DFT results

| compound | symmetry | system | method | remark | result | measured |
|---|---|---|---|---|---|---|
| red lead (Pb3O4) | - | - | DFT-r2SCAN | - | percent change in lattice parameter a per 1% change in volume 0.41; per cent change in c-axis length for a unit-cell volume change of 1 per cent 0.18 | - |
| InS | Pnnm | - | DFT-r2SCAN | - | average volume per atom 25 Å³/atom | volume 23.29 Å³/atom (diffraction) |
| RbNaPb2As2 | P3m1 | at 300 K | r2SCAN+rVV10 | - | median MFP of heat-carrying phonons 16 nm; thermal-conductivity-weighted median phonon group velocity 1.3 km/s; median relaxation time of heat-carrying phonons 11 ps | - |
| RbTi2P3O12 | R-3c, no. 167 | - | DFT-r2SCAN | - | maximum phonon frequency 1222 1/cm; phonon band center 482 1/cm; θD (from mean phonon frequency) 925 K; largest gap in the phonon spectrum 308 1/cm; vibrational energy at 0 K 89.6 meV atom⁻¹; constant-volume specific heat capacity at 298 K 0.634 J g⁻¹ K⁻¹ | - |
| ScInSe2 | R3m | holes | r2SCAN + spin-orbit coupling | The undoped crystal's own electrons and holes change the coefficient by 10 μV/K or more up to 10¹⁹ per cm³ at 300 K, up to 10¹⁹ at 600 K and up to 10²⁰ at 900 K, and the second set's often at heavier doping and lower temperature too. Those values, of which some even have their sign reversed, hang on the gap, and on giving electrons and holes the same relaxation time. r2SCAN usually makes a gap too narrow. HSE06 gives these bands a gap of 0.36 eV | thermoelectric power (TEP) at 300 K with doping of 1e+18 per cubic centimetre 28 uV/K; thermoelectric power (TEP) at 300 K with doping of 1e+19 per cubic centimetre 127 uV/K; thermoelectric power (TEP) at 300 K with doping of 1e+20 per cubic centimetre 41 uV/K | - |
| YInS2 (yttrium indium sulfide) | R3m, no. 160 | - | r2SCAN + spin-orbit coupling | - | intrinsic carrier density at 600 K 1.2e+15 per cm³; intrinsic carrier density at 900 K 9.9e+16 per cm³ | - |
| hexagonal-diamond Ge | P63/mmc | at 300 K | DFT-r2SCAN | - | 3rd-order/2nd-order force ratio in percent for thermal displacements with classical statistics 15; % of heat-carrying phonon scattering from 4ph processes 8; wave-like tunneling share of κL in percent 0.00 | - |
| ZnCu2SiSe2S2 | Fmm2, no. 42 | for T = 600 K | DFT-r2SCAN | - | median MFP of heat-carrying phonons 55 nm; thermal-conductivity-weighted median phonon group velocity 2.5 km/s; median relaxation time of heat-carrying phonons 18 ps | - |
| Ni2CaTeO6 | R3, no. 146 | for T = 300 K | r2SCAN+U | - | median MFP of heat-carrying phonons 61 nm; thermal-conductivity-weighted median phonon group velocity 3.4 km/s; median relaxation time of heat-carrying phonons 12 ps | - |
| Na3RhH6 (sodium rhodium hydride) | Pnma, no. 62 | electron carriers | HSE06 + spin-orbit coupling | - | thermoelectric power (TEP) at 300 K with doping of 1e+18 per cubic centimetre -500 uV/K; thermoelectric power (TEP) at 300 K with doping of 1e+19 per cubic centimetre -304 uV/K; thermoelectric power (TEP) at 300 K with doping of 1e+20 per cubic centimetre -128 uV/K; thermoelectric power (TEP) at 300 K with doping of 1e+21 per cubic centimetre -36 uV/K | - |
| ScTi2O5 (scandium titanium oxide) | Cc, no. 9 | - | r2SCAN+U | - | maximum phonon frequency 816 1/cm; highest zone-centre LO frequency 816 1/cm; phonon band center 377 1/cm; θD (from mean phonon frequency) 723 K; largest gap in the phonon spectrum 0 1/cm; vibrational energy at 0 K 70.1 meV atom⁻¹ | - |
| Mg2TeO5 | C2/c, no. 15 | - | DFT-r2SCAN | - | computed direct gap Eg,dir with spin-orbit coupling included 3.43 eV | - |